DFT results

Task: estimate the PET-OMat-S+D3(BJ) (machine-learned potential) result for 2H-tungsten disulfide in #194 (+1.5% strain applied along the [11-20] axis).
Answer: elastic strain energy 2.655 meV atom⁻¹ and σ (uniaxial, tension positive) 3.147 GPa

Task: estimate the PBEsol+DMFT result for LuN2Nb in #194.
Answer: long-time d-shell moment in the paramagnet (maximum over sites) 0.000 μB and instantaneous d-shell moment (maximum over sites) 1.578 μB

Task: estimate the PBEsol result for ordered YSe0.75S0.25 in #221.
Answer: V/N 22 Å3/atom

Q: What does PET-MAD-S 1.6+D3(BJ) (machine-learned potential) give for GaIn3N5Sc in #160?
A: The Hill-averaged shear modulus GH is 56.10 GPa, the Hill-averaged Young's modulus is 149.3 GPa, the elastic constant C11 is 241.3 GPa, the elastic constant C12 is 105.7 GPa, the elastic constant C13 is 87.27 GPa and the elastic constant C33 is 281.3 GPa.

Task: estimate the TM result for CdCs2O2 in #139 (cell parameters taken from Rb2CdO2).
Answer: calculated VBM–CBM gap 1.8 eV

Measurements on Al2GaN3 (alloy, P63mc) find a band gap of 4.87 eV (film, optical transmittance and reflectance).
Task: estimate the HSE06 result for Al2GaN3 in #139 (at a pressure of 10 GPa).
Answer: calculated VBM–CBM gap 4.3 eV

Q: What does OFR2 give for BiCuIn2Sn in #156 (cell parameters taken from AuIn2SnBi)?
A: The near-Fermi-level density of states (DOS, window half-width ≈ 0.2 eV) is 0.507 states/eV per atom.

Q: What does r2SCAN give for AgF6Ti in #2 (+0.5% (001) biaxial strain)?
A: The longest Ti–X distance (X = first-shell neighbor) is 1.900 Å.

Task: estimate the r²SCAN+SOC result for TiW3 in #71.
Answer: near-Fermi-level density of states (DOS, window half-width ≈ 0.2 eV) 0.725 states/eV per atom and Fermi velocity averaged over the Fermi surface 4.164 10⁵ m/s

Experimentally, unstrained GaP (F-43m) has a volume of 20.24 Å³/atom (diffraction).
Q: What does PBEsol give for wurtzite GaP in P63mc (+1.5% biaxial strain in the (11-20) plane)?
A: The V/N is 21 Å3/atom.

Task: estimate the PBEsol result for MnAlSi in I4mm.
Answer: lowest q = 0 optical phonon frequency ν_opt (minus sign if imaginary) 304.4 cm⁻¹

Task: estimate the r2SCAN result for As2BaMg2 in #70.
Answer: Debye temperature from elastic wave velocities 258.6 K

Q: What does r²SCAN+D3(BJ)-ATM give for Al4BP5 in R3m?
A: The reciprocal of the direction-averaged inverse hole effective mass is 0.356 m₀.

Experiment gives CoB (Pnma) a band gap of 0 eV (a metal, no gap).
Task: estimate the optB88-vdW result for CoB in P-6m2.
Answer: calculated VBM–CBM gap 0.0 eV

Task: estimate the rSCAN result for CsIrSe2 in #160.
Answer: calculated VBM–CBM gap 1.3 eV

Q: What does PBEsol give for GeHfO8Si2 in #35 (remark: without LO-TO splitting)?
A: The highest-frequency Γ mode without LO–TO splitting is 882 cm⁻¹.

Q: What does rVV10 give for AsS2Ti2 in #12?
A: The near-Fermi-level density of states (DOS, window half-width ≈ 0.4 eV) is 0.875 states/eV per atom and the frequency of the highest optical mode at Γ in the computed cell is 340.0 cm⁻¹.

Task: estimate the revTPSS result for CaPt3SrZn in #160 (at a pressure of 10 GPa).
Answer: near-Fermi-level density of states (DOS, window half-width ≈ 0.2 eV) 0.264 states/eV per atom

Q: What does r2SCAN give for Cd2Zn3S2Se3 in Imm2 (-0.75% uniaxial strain along [010])?
A: The longest S–X distance (X = first-shell neighbor) is 2.536 Å and the mean transverse normal strain is 0.234 %.

Q: What does HSE06 give for CuF6Ge in #2?
A: The magnetic moment is 0.1 Bohr magnetons per atom.

Task: estimate the HSE06 result for RbYTe2 in P63/mmc.
Answer: calculated VBM–CBM gap 2.1 eV

Measurements on NaLiTe (Pnma) find a volume of 25.07 Å³/atom (diffraction).
Task: estimate the r2SCAN result for NaLiTe in P-62m.
Answer: V/N 25 Å3/atom

Task: estimate the HSE06 result for Cl6KMgP in #149 (+3.6% (10-10) biaxial strain).
Answer: calculated minimum direct band gap 4.195 eV

Task: estimate the r2SCAN result for RhScZn4 in #216 (-1.2% strain applied along the [001] axis).
Answer: V/N 14 Å3/atom

Q: What does r2SCAN give for Co3RhRu2Ta2 in #12?
A: The near-Fermi-level density of states (DOS, window half-width ≈ 0.2 eV) is 0.865 states/eV per atom.

Q: What does OFR2 give for Cu4ZnZr in #216?
A: The V/N is 13 Å3/atom.

Task: estimate the SevenNet-0+D3(BJ) (machine-learned potential) result for carbon dioxide in #136 (at a pressure of 6 GPa).
Answer: lowest q = 0 optical phonon frequency ν_opt (minus sign if imaginary) 141.8 cm⁻¹

Task: estimate the r2SCAN result for ZrTa2C in Cmmm (-1% biaxial strain in the (001) plane) (remark: without LO-TO splitting).
Answer: highest-frequency Γ mode without LO–TO splitting 737 cm⁻¹

Q: What does PBEsol give for Al3CuP2S2 in #115?
A: The reciprocal of the direction-averaged inverse hole effective mass is 0.647 m₀, the Hill-averaged shear modulus GH is 39.41 GPa, the Hill-averaged Young's modulus is 103.0 GPa, the elastic constant C11 is 155.9 GPa and the elastic constant C12 is 42.56 GPa.

Task: estimate the r²SCAN+D3(BJ) result for BaBi2CaMg4Sb2 in #8.
Answer: average electronic part of the relative permittivity 9.742 and orientationally averaged refractive index in the long-wavelength limit 3.121

Q: What does LDA give for Li2AuCoO4 in Pm (remark: doubtful: it includes the strain energy of another functional's geometry)?
A: The formation enthalpy is -1.3 eV/atom.

Q: What does r²SCAN+D3(BJ) give for HfSSe3Sn in #156 (at a pressure of 2 GPa)?
A: The calculated VBM–CBM gap is 0.6 eV.